DFT results

PBEsol run on L10 CoPt (space group P4/mmm), -2.25% biaxial strain in the (001) plane finished: net moment = 1.08 μB per atom [measured: unstrained CoPt (P4/mmm): net moment = 1.2 μB/atom]
HSE06 run on intermetallic Ni2Fe2Co2Pd (space group Pm, No. 6), Pm ordering, 46% unlike pairs finished: net moment = 1.74 μB per atom
LDA run on WVSSe2Te (space group P3m1), on the lattice of WMoSSe2Te finished: net moment = 0.09 μB per atom
r2SCAN+rVV10 run on RuTiZrPb3O9 (space group Amm2, No. 38) finished: net moment = 0.13 μB per atom